When TiGa3 (P4/mmm, tetragonal) is calculated with LDA, the D(E) averaged from about 0.2 eV below to about 0.2 eV above EF is 0.659 states/eV per atom and the average vF is 4.584 10⁵ m/s.
We ran PBE on rock-salt TaC (Fm-3m) and found that its D(E) averaged from about 0.2 eV below to about 0.2 eV above EF is 0.321 states/eV per atom, its average vF is 9.430 10⁵ m/s, its direction-averaged ωp is 8.169 eV and its direction-averaged ρλ is 7.051 10⁻¹⁶ Ω m². Experiment gives it a plasma energy of 7.9 eV (fit to optical phase data).
We ran PBEsol on shandite-type Rh3Sn2S2 and found that its D(E) averaged from about 0.2 eV below to about 0.2 eV above EF is 0.572 states/eV per atom.
When rock-salt BP is calculated with TPSS, the D(E) averaged from about 0.2 eV below to about 0.2 eV above EF is 0.379 states/eV per atom and the average vF is 11.10 10⁵ m/s.
We ran LDA on BaSn5 (P6/mmm) and found that its D(E) averaged from about 0.2 eV below to about 0.2 eV above EF is 0.482 states/eV per atom.
When tetragonal LaC2 (under biaxial strain of -1.2% in the (001) plane) is calculated with WC, the D(E) averaged from about 0.2 eV below to about 0.2 eV above EF is 0.324 states/eV per atom, the average vF is 7.632 10⁵ m/s, the strain energy Es is 3.560 meV/atom and the avg. in-plane stress (+ = tension) is -2.935 GPa.
When NbSiC2 (R3m, rhombohedral) is calculated with WC, the D(E) averaged from about 0.2 eV below to about 0.2 eV above EF is 0.460 states/eV per atom and the average vF is 3.406 10⁵ m/s.
When Au (biaxially strained by +3% in the (110) plane, cell otherwise fixed) is calculated with PBE+SOC, the D(E) averaged from about 0.2 eV below to about 0.2 eV above EF is 0.305 states/eV per atom and the average vF is 12.74 10⁵ m/s.
We ran r2SCAN on AgZnN (F-43m, cubic) and found that its D(E) averaged from about 0.2 eV below to about 0.2 eV above EF is 0.161 states/eV per atom and its average vF is 2.584 10⁵ m/s.
When Nb2WCN2 (P3m1, trigonal) is calculated with PW91, the D(E) averaged from about 0.2 eV below to about 0.2 eV above EF is 0.193 states/eV per atom.
We ran r2SCAN on NbW2 (I4/mmm) and found that its D(E) averaged from about 0.2 eV below to about 0.2 eV above EF is 0.376 states/eV per atom, its average vF is 8.421 10⁵ m/s, its direction-averaged ωp is 6.918 eV, its free-carrier plasma energy in the ab plane is 7.133 eV, its Drude plasma energy ħω_p along the c axis is 6.466 eV and its direction-averaged ρλ is 9.730 10⁻¹⁶ Ω m².
When CsCl-type PdMg (Pm-3m, cubic) is calculated with PBE, the D(E) averaged from about 0.2 eV below to about 0.2 eV above EF is 0.429 states/eV per atom, the direction-averaged ωp is 7.504 eV and the direction-averaged ρλ is 8.250 10⁻¹⁶ Ω m².
We ran r2SCAN on TiWRuAl (F-43m, cubic) and found that its D(E) averaged from about 0.2 eV below to about 0.2 eV above EF is 1.099 states/eV per atom, its average vF is 3.374 10⁵ m/s, its VRH shear modulus G is 60.43 GPa, its modulus of elasticity (Hill average) is 165.3 GPa, its stiffness matrix element C11 is 253.7 GPa and its stiffness matrix element C12 is 185.4 GPa.
When anti-rutile Ti2N (+0.8% uniaxial deformation along [110]) is calculated with PBE, the D(E) averaged from about 0.2 eV below to about 0.2 eV above EF is 0.480 states/eV per atom.
We ran LDA on B2 CuY and found that its D(E) averaged from about 0.2 eV below to about 0.2 eV above EF is 0.571 states/eV per atom and its average vF is 5.958 10⁵ m/s.
When Ti2NbCN2 (I4mm, tetragonal) is calculated with PBEsol, the D(E) averaged from about 0.2 eV below to about 0.2 eV above EF is 0.313 states/eV per atom, the VRH shear modulus G is 199.7 GPa, the modulus of elasticity (Hill average) is 489.4 GPa, the stiffness matrix element C11 is 570.7 GPa, the stiffness matrix element C12 is 227.6 GPa and the stiffness matrix element C13 is 117.5 GPa.
We ran r2SCAN on C40 NbSi2 and found that its D(E) averaged from about 0.2 eV below to about 0.2 eV above EF is 0.363 states/eV per atom.
We ran SCAN on TiAlN2 (P4/nmm) (on the lattice of ScAlN2) and found that its D(E) averaged from about 0.2 eV below to about 0.2 eV above EF is 0.244 states/eV per atom.
We ran LDA on Pt (under 3 GPa pressure) and found that its D(E) averaged from about 0.2 eV below to about 0.2 eV above EF is 1.771 states/eV per atom, its average vF is 4.412 10⁵ m/s, its direction-averaged ωp is 8.993 eV and its direction-averaged ρλ is 3.412 10⁻¹⁶ Ω m². Measurements on Pt (Fm-3m) at ambient pressure find a plasma energy of 5.1 eV.
When CaNi2P2 (I4/mmm) is calculated with PW91, the D(E) averaged from about 0.2 eV below to about 0.2 eV above EF is 0.429 states/eV per atom.
We ran BLYP on YCd (Pm-3m) and found that its D(E) averaged from about 0.2 eV below to about 0.2 eV above EF is 1.211 states/eV per atom and its average vF is 2.920 10⁵ m/s.
We ran r2SCAN on IrCuAl2 (P4/mmm, tetragonal) and found that its D(E) averaged from about 0.2 eV below to about 0.2 eV above EF is 0.253 states/eV per atom and its average vF is 7.325 10⁵ m/s.
When PdAg2Sn (Fm-3m, cubic) is calculated with LDA, the D(E) averaged from about 0.2 eV below to about 0.2 eV above EF is 0.342 states/eV per atom and the average vF is 9.502 10⁵ m/s.
When NiAgIn2 (Fm-3m, cubic) is calculated with PBE, the D(E) averaged from about 0.2 eV below to about 0.2 eV above EF is 0.273 states/eV per atom and the average vF is 10.10 10⁵ m/s.
When rock-salt ZrC (Fm-3m) is calculated with PBEsol, the D(E) averaged from about 0.2 eV below to about 0.2 eV above EF is 0.153 states/eV per atom, the average vF is 5.633 10⁵ m/s, the direction-averaged ωp is 3.197 eV and the direction-averaged ρλ is 30.91 10⁻¹⁶ Ω m².
When O3-NaTiO2 is calculated with LAK, the D(E) averaged from about 0.2 eV below to about 0.2 eV above EF is 0.506 states/eV per atom and the average vF is 3.070 10⁵ m/s.
When CaCu2Si2 (I4/mmm, tetragonal) is calculated with LDA, the D(E) averaged from about 0.2 eV below to about 0.2 eV above EF is 0.297 states/eV per atom.
When L12 Zr3Al (under 2 GPa pressure) is calculated with PBE+SOC, the D(E) averaged from about 0.2 eV below to about 0.2 eV above EF is 0.704 states/eV per atom and the average vF is 3.485 10⁵ m/s.
When Ta2HfC3 (I4/mmm, tetragonal) is calculated with r2SCAN, the D(E) averaged from about 0.2 eV below to about 0.2 eV above EF is 0.275 states/eV per atom, the VRH shear modulus G is 224.4 GPa, the modulus of elasticity (Hill average) is 541.5 GPa, the stiffness matrix element C11 is 584.5 GPa, the stiffness matrix element C12 is 203.9 GPa and the stiffness matrix element C13 is 128.5 GPa.
We ran PBE on Ti2HfCN2 (I4/mmm, tetragonal) and found that its D(E) averaged from about 0.2 eV below to about 0.2 eV above EF is 0.370 states/eV per atom.
We ran r2SCAN on nickeline (NiAs) (P63/mmc) and found that its D(E) averaged from about 0.2 eV below to about 0.2 eV above EF is 0.486 states/eV per atom, its direction-averaged ωp is 6.630 eV, its free-carrier plasma energy in the ab plane is 6.522 eV, its Drude plasma energy ħω_p along the c axis is 6.841 eV, its direction-averaged ρλ is 8.646 10⁻¹⁶ Ω m² and its basal-plane ρλ is 9.058 10⁻¹⁶ Ω m².
When HfZr2CN2 (I4mm, tetragonal) is calculated with revPBE, the D(E) averaged from about 0.2 eV below to about 0.2 eV above EF is 0.247 states/eV per atom.